Simulation summary

| formula | symmetry | case | measured | theory | remark | calculated Eg^dir [eV] |
|---|---|---|---|---|---|---|
| ZrSnS₄ | Pc | - | - | HSE06 | - | 1.244 |
| ScInAlN₃ | Cm | -3.6% (001) biaxial strain | - | PBE0 | - | 3.936 |
| SnC2O6 | C222 | - | - | PBE | - | 2.559 |
| hexagonal La₂O₃ | P3̄m1 | +3% (0001) biaxial strain | La2O3 (C-form, Ia-3): optical gap = 5.6 eV (film, onset of strong absorption, UV absorption edge) | HSE06@PBE | - | 5.821 |
| Ge₂TiSnO₆ | P4mm | - | - | PBE | - | 2.532 |
| ordered W₀.₇₅Mo₀.₂₅O₃ | P4 | +1.5% (001) biaxial strain, out-of-plane dimension fixed | - | HSE06@PBE | - | 1.767 |
| zinc blende InP | - | +2.4% (110) biaxial strain | unstrained InP (sphalerite, F-43m): band gap = 1.35 eV (at Γ) | HSE06 | - | 0.709 |
| RbKHgO₂ | I4mm | ε_[001] = -1.2%, uniaxial | - | PBE0@PBE | - | 4.334 |
| InScO₃ | R3c | constrained to the InAlO₃ lattice | - | PBE0 | - | 6.006 |
| ordered Sn₀.₅Si₀.₅O₂ | R3̄m | - | - | HSE06@PBE | - | 4.492 |
| CaCu₂SnSe₄ | I4̄ | - | - | PBEsol | doubtful: the gap is so narrow that the bands may be crossed or inverted | 0.046 |
| BN | Fmm2 | -1.2% uniaxial strain along [100] | BN (hexagonal (layered), P63/mmc): smallest direct gap = 6.42 eV (film, 300 K, photocurrent excitation spectroscopy) | GW (G0W0 from PBE) | - | 6.283 |
| Sn₅ZnO₆ | Pmm2 | uniaxial ε_[010] = +2%, ε⊥ = 0 | - | PBE+D3(BJ) | - | 1.478 |
| HfZrTiGeO₈ | I4̄ | - | - | PBEsol | - | 3.459 |
| BaSb₂O₆ | P3̄1m | -1.2% (0001) biaxial strain | - | PBE0 | - | 5.592 |
| ordered W₀.₅Mo₀.₅S₁.₅Se₀.₅ | Cm | shear strain of +2.25% between the [001] and [010] directions | - | LDA | - | 1.560 |
| WTe₂ | - | two-dimensional crystal | - | PBE | - | 1.082 |
| c-Si | - | - | smallest direct gap = 3.3 eV (298 K) | HSE06 | - | 3.313 |
| GeSi₅ | Imm2 | ε_[001] = +3%, uniaxial | - | GFN1-xTB (tight binding) | - | 0.873 |
| AlB₇N₈ | Cm | P = 1 GPa | - | PBE+D3(BJ) | - | 1.991 |
| WZ AlAs | - | - | AlAs (zincblende, F-43m): smallest direct gap = 3.0 eV | HSE06@PBE | - | 2.387 |
| ordered Hf₀.₅Zr₀.₅O₂ | Cmmm | - | - | PBE | - | 3.633 |
| LiOH | P4/nmm | ε_[100] = +1.5%, uniaxial | - | PBE+D3(BJ) | - | 4.331 |
| ordered Mg₀.₅Hg₀.₅O | P3m1 | - | - | HSE06 | - | 0.963 |
| MgZnO2 | P4/mmm | - | MgZnO2 (alloy, P63mc): band gap = 4.5 eV (film) | PBEsol | - | 2.819 |
| HfZr₂GeO₈ | Amm2 | - | - | HSE06 | - | 3.994 |
| ordered Sn₀.₂₅Si₀.₇₅O₂ | P3 | constrained to the GeSi₃O₈ lattice | - | HSE06 | - | 5.481 |
| Mg4GeBr4 | P-43m | - | - | HSE06 | - | 1.349 |
| Na₂Li₂Se₃O | P3m1 | - | - | HSE06@PBE | - | 1.140 |
| PbPTe3 | P21/c | - | - | r2SCANh | - | 1.280 |
| ordered HfS₁.₅Se₀.₅ | P3m1 | - | - | r2SCAN | - | 1.693 |
| CdSnBr6 | - | sheet, on the lattice of ZnSnBr6 | - | PBE | - | 1.986 |